Ge2IrNi(010) surface (P2_1/m, #11), slab thickness = 7.2 Å | PW91 | surface energy per unit area 1.64 J/m²
N3Nb2Ta (Amm2, #38), sulfur dopant on a nitrogen site (S_N) (next to 2 Nb and 4 Ta), 16.7% S doping | LDA | N(E) within ~0.4 eV of E_F 0.189 states/eV per atom
bcc potassium metal(001) surface, slab thickness = 13.0 Å | PBEsol | work function 2.18 eV [experiment: K (Im-3m): work function = 2.26 eV]
Pd3Bi2Se2 (C2/m) | LDA | N(E) within ~0.4 eV of E_F 0.348 states/eV per atom
3C-silicon carbide(110) surface (F-43m, #216), hydrogen-terminated film, 10.8 Å thick | PBE (remark: doubtful: it includes the strain energy of another functional's geometry) | excess energy per unit surface area vs. the bulk and free H2 molecules -0.067 J/m²
NiPdSi4 (R-3m, #166), neutral nickel vacancy (V_Ni), 24-atom host supercell | PBEsol | N(E) within ~0.4 eV of E_F 0.324 states/eV per atom
Ge4PbSiSn2 (Pm, #6) | r²SCAN | theoretical density 5.762 g/cm^3 | mean NN distance 2.552 Å | unit-cell parameter a 7.021 Å | unit-cell edge length b 4.253 Å | cell length c 7.366 Å | conventional-cell β 90.04 degrees
AlAs3BIn (P3m1, #156), mercury dopant on an indium site (Hg_In), substituted fraction x = 1/4 | PBE | unit-cell parameter a 3.888 Å | cell length c 10.04 Å | average of the 4 shortest interatomic distances from the doping site 2.607 Å | relative change in volume per atom -1.088 %
ordered AlP0.5Sb0.5 (R3m, #160) | HSE06@PBE | theoretical band gap 1.04 eV
greenockite (cadmium sulphide), (11-20) surface, slab thickness = 8.3 Å | revPBE+D3 | theoretical E_g^dir 2.009 eV [experiment: bulk CdS (P63mc): band gap = 2.58 eV (at 1.3 K)]
Ag3Au(11-20) surface (R-3m, #166), slab thickness = 7.4 Å | PBE | work function 4.32 eV
ordered W0.5Mo0.5S1.5Te0.5 (P3m1, #156), neutral sulfur vacancy (V_S) (site 6 of 6), 48-atom host supercell | PBE+D3(BJ) | theoretical gap between the highest occupied and lowest unoccupied levels 0.000 eV
ordered Mg0.5Zn0.5O (Pmn2_1, #31), neutral magnesium vacancy (V_Mg), in-plane biaxial strain of +0.8%, (001) orientation (parent hexagonal {0001}), 32-atom simulation cell | PBE | total magnetic moment per cell 2 Bohr magnetons | maximum site-projected spin moment 0.316 Bohr magnetons
BiSb3Se6, neutral selenium vacancy (V_Se) (site 4 of 6) in a sheet, vs. pure elements, 20 atoms/cell | PBE (remark: doubtful: it includes the strain energy of another functional's geometry) | E_f 1.68 eV
NbTiCN (I-4m2) | PBE | N(E) within ~0.4 eV of E_F 0.347 states/eV per atom
Se4TaV(100) surface (Cmmm, #65), slab thickness = 8.7 Å | WC | N(E) within ~0.2 eV of E_F 0.512 states/eV per atom | spin polarisation of the electronic states near the Fermi level 67.01 % | maximum site-projected spin moment 1.479 Bohr magnetons
Ge2Te5Ti2 (P-3m1, #164) | LDA+SOC | N(E) within ~0.4 eV of E_F 0.675 states/eV per atom
CoAuSi2 (Pmn21), (010) surface, 16.4 Å film | PBEsol | work function 4.90 eV
NbO4V(100) surface (Imm2, #44), slab thickness = 4.0 Å | PBE | mean NN distance 1.839 Å | film thickness t from the outermost nuclear positions 2.377 Å | minimum distance between any two atoms 1.831 Å
ordered AlP0.4As0.6(11-20) surface (R3m, #160), slab thickness = 4.0 Å | vdW-DF2 | EA 3.52 eV
ordered MoS0.25Se1.75 (Cm, #8), ultrathin sheet, 1 monolayer | PBEsol (remark: doubtful) | ionisation energy 5.39 eV
GeHfO8Sn2 (P-1, #2) | SevenNet-l3i5 (machine-learned potential) | formation energy from the elements -2.07 eV per atom
ordered Ge0.375Si0.625 (Amm2, #38) | GFN1-xTB (tight binding) | θ_D^el 415.7 K
InAlS3 (Cm), sheet, 2 layers | HSE06 | theoretical E_g^dir 2.630 eV